- molybdenum tantalum telluride (MoTaTe₄) (P-6m2, hexagonal): rev-vdW-DF2 D_calc 8.356 g cm⁻³, average nearest-neighbor distance 2.768 Å, a 3.606 Å, c-axis length 13.89 Å, mean bond length between the Ta site and its 6 nearest neighbours 2.791 Å
- AsNbS4, sheet: r2SCAN meta-GGA (remark: doubtful) work function 5.9 eV
- Al1 As3 B2 (P-6m2, hexagonal): PBE+D3(BJ) volume per atom 18 Å^3/atom
- CdCl2-type MgCl₂: PBE+D3(BJ) volume per atom 22 Å^3/atom; vs experiment: volume = 21.88 Å³/atom (diffraction)
- intermetallic EuPd₄Bi₁₂ (Im-3, cubic): PBE+U E_form -0.3 eV/atom
- Nb6AsP5 (Imm2), +0.8% uniaxial strain along [010]: MACE-MPA-0 (machine-learned potential) energy difference ΔE with respect to the unstrained lattice 0.846 meV/atom, uniaxial stress (tension positive) 2.135 GPa
- As1 H8 Na2 O10 P1 (Pm, monoclinic), at 3 GPa: r2SCAN meta-GGA volume per atom 9 Å^3/atom
- CdMgS2 (Cm): vdW-DF-cx volume per atom 24 Å^3/atom
- intermetallic AuGa (Cmmm, orthorhombic): GGA-PBEsol (remark: doubtful: it relaxed to a cell whose proportions differ from the given one's by over 8%) density of states within about 0.2 eV of the Fermi energy 0.297 states/eV per atom, average band velocity magnitude at EF 10.30 10⁵ m/s
- platinum germanide (Pt₄Ge₃) (C2/m, monoclinic): GGA-PBE first-shell ⟨d⟩ at the Pt site 2.880 Å
- manganese cobalt oxide (Mn₃Co₂O₅) (R-3m, rhombohedral), -2.25% biaxial strain in the (11-20) plane, other dimensions held: rigid-ion Morse (force field) energy difference ΔE with respect to the unstrained lattice 11.64 meV/atom, avg. in-plane stress (+ = tension) -8.456 GPa
- HfV6In6 (Cmmm): GGA-PBE volume per atom 19 Å^3/atom